Simulation summary

platinum
functional: DFT (PBE)
volume: 16 Å³/atom
experimental value: volume = 15.08 Å³/atom (diffraction)

AuPtSn₈ (C222, #21)
functional: PET-MAD-S 1.6 (machine-learned potential)
volume: 25 Å³/atom

ordered GeS₀.₅Se₀.₅ (Cm, #8)
functional: DFT (PBEsol)
volume: 20 Å³/atom

Ag₁₂GaIn₂Sn (I4/mmm, #139)
functional: MACE-MPA-0 (machine-learned potential)
volume: 19 Å³/atom